Simulation summary

compound, space group, theory, mean atomic volume [Å³ per atom], experimental value
B2PSb, R3m, r²SCAN, 14.8, -
monoclinic ordered BeGeP₀.₅As₁.₅, No. 5, GAM, 20.1, -
orthorhombic Mg₅Sb, No. 65, r²SCAN, 22.6, -
orthorhombic ordered KNi₂Te₁.₅Se₀.₅, No. 38, r²SCAN, 23.0, -
monoclinic In₂Au₃Ni₄, No. 12, PBEsol, 14.6, -
Ta4Nb2MoWCo4, Amm2, r²SCAN, 15.0, -
MgZrSb2, P-3m1, PET-OMat-S (machine-learned potential), 25.9, -
tetragonal V₂ZrGe₂, No. 127, PET-OMat-S (machine-learned potential), 16.0, -
orthorhombic ordered Hg₀.₂₅Zn₀.₇₅S, No. 38, vdW-DF3-opt1, 20.8, -
A15 trimolybdenum silicide, No. 223, WC, 14.5, volume = 14.58 Å³/atom (diffraction)
TiV5, Cmmm, r²SCAN, 13.9, -
monoclinic Ga₂SeTe₂, No. 9, r²SCAN, 30.3, -